Simulation summary

GGA-PBEsol gives ordered Al0.5In0.5BSb2 (space group P222) a volume per atom of 20.6 Å3/atom. MACE-MPA-0 (machine-learned potential) predicts that FeP (space group P63/mmc) (remark: doubtful: it relaxed to a cell whose proportions differ from the given one's by over 8%) has a volume per atom of 11.2 Å3/atom. As measured, FeP (Pna21) has a volume of 11.65 Å³/atom (diffraction). LDA predicts that FeSi (space group P6/mmm) has a volume per atom of 12.4 Å3/atom. GGA-PBEsol gives C4MoSi3 (space group P3m1) a volume per atom of 10.9 Å3/atom. GFN1-xTB (tight binding) gives cubic AsIn (space group F-43m) (+1% uniaxial strain along [111]) a volume per atom of 28.2 Å3/atom. Measurements on unstrained AsIn (F-43m) find a volume of 27.79 Å³/atom (diffraction). GGA-PBE predicts that ordered ZnS0.25Se0.5Te0.25 (space group Aem2) has a volume per atom of 24.1 Å3/atom. PET-OMat-S (machine-learned potential) predicts that Fe2WMoO8 (space group P2) (-0.8% biaxial strain in the (010) plane) has a volume per atom of 11.6 Å3/atom. PET-OMat-S (machine-learned potential) predicts that ScBi2FeO6 (space group R3) (-1.5% uniaxial strain along [0001]) (remark: not the ground state) has a volume per atom of 13.3 Å3/atom. EAM (force field) gives CoPtAl2 (space group P3m1) (remark: doubtful: it relaxed to a cell whose proportions differ from the given one's by over 8%) a volume per atom of 14.7 Å3/atom. PET-OMAD-S (machine-learned potential) gives PbCdS2O6 (space group Pm) (+0.75% biaxial strain in the (001) plane) a volume per atom of 13.6 Å3/atom. GGA-PBEsol predicts that Ni3SiSn3 (space group Cm) has a volume per atom of 16.2 Å3/atom. PET-OMAD-S (machine-learned potential) gives rock-salt GaN (space group Fm-3m) a volume per atom of 9.4 Å3/atom. In the lab, GaN (P63mc) shows a volume of 11.52 Å³/atom (diffraction). MACE-MPA-0 (machine-learned potential) predicts that Ge2O6SnTi (space group P4/mmm) has a volume per atom of 12.5 Å3/atom. r²SCAN gives GeN2Zr (space group P-6m2) a volume per atom of 12.8 Å3/atom. PET-OMAD-S (machine-learned potential) predicts that GaVCGe (space group R3m) has a volume per atom of 15.1 Å3/atom. GGA-PBEsol predicts that YCd2Si2 (space group P-3m1) has a volume per atom of 21.6 Å3/atom. PET-OMat-S (machine-learned potential) gives LiMg14Zr (space group Amm2) a volume per atom of 22.5 Å3/atom. r²SCAN gives ReW3 (space group R-3m) a volume per atom of 15.5 Å3/atom. GGA-PBE gives CuNi2O3 (space group I4/mmm) a volume per atom of 9.4 Å3/atom. MACE-MPA-0 (machine-learned potential) gives AlCoO6Y2 (space group P-6m2) (remark: not the ground state) a volume per atom of 12.4 Å3/atom. PET-OMat-S+D3(BJ) (machine-learned potential) predicts that ordered In0.5Ga0.5S (space group P-6m2) (+1.5% biaxial strain in the (0001) plane) has a volume per atom of 24.3 Å3/atom. r2SCAN+rVV10 gives ordered GeS0.5Se0.25Te0.25 (space group Pm) a volume per atom of 23.6 Å3/atom. GFN1-xTB (tight binding) predicts that diamond cubic Sn has a volume per atom of 34.4 Å3/atom. As measured, it has a volume of 34.19 Å³/atom (diffraction). GGA-PBEsol predicts that Fe3Lu2Ru3Si4 (space group P2/m) has a volume per atom of 14.4 Å3/atom.